Crystal	Symmetry	System	Functional	V/N [Å³/atom]	expt.
NiAs-type MoN	P63/mmc	+1.5% uniaxial strain along [11-20]	GGA-PBEsol	9.9	unstrained MoN (P63mc): volume = 10.01 Å³/atom (diffraction)
24R-silicon carbide	R3m, #160	biaxially strained by +3% in the (0001) plane	MEAM (force field)	10.9	unstrained SiC (24-layer polytype, R3m): volume = 10.37 Å³/atom (diffraction)
BaTi2O5	C2/m	-1.5% biaxial strain in the (001) plane	GGA-PBE	13.0	unstrained BaTi2O5 (C2/m): volume = 12.68 Å³/atom (diffraction)
Ti8N5	P-4m2	-	GGA-PBEsol	11.3	-
AlAuLu2Se5	P3m1, #156	-	rev-vdW-DF2	23.7	-
MoWN2	Pmm2, #25	biaxially strained by +1% in the (001) plane	GGA-PBE	10.4	-
RhRe	P4/mmm, #123	-1% uniaxial deformation along [110]	vdW-DF-C09	14.0	-
Ni3PtGeSi3	Pm, #6	-	PET-OMat-S (machine-learned potential)	13.4	-
SnSi7	Pm, #6	biaxially strained by +0.5% in the (001) plane	GFN1-xTB (tight binding)	23.1	-
Hg5SeTe4	Cm, #8	-	GGA-PBEsol	33.4	-
Al4P2AsSb	Amm2, #38	-	PBEsol+D3(BJ)	22.5	-
diamond cubic Si	Fd-3m	-	GGA-PBE	20.4	volume = 20.02 Å³/atom (298 K, diffraction)
InAgTl4H8	Cmmm, #65	-	GGA-PBE	19.2	-
WNbTe4	P-6m2, #187	-1% uniaxial deformation along [1-100]	rev-vdW-DF2	25.9	-
GeSi3O8	Immm, #71	-3% uniaxial deformation along [010]	GGA-PBEsol	8.0	-
Lu2ScTl9	P-3m1	-	RPBE	28.1	-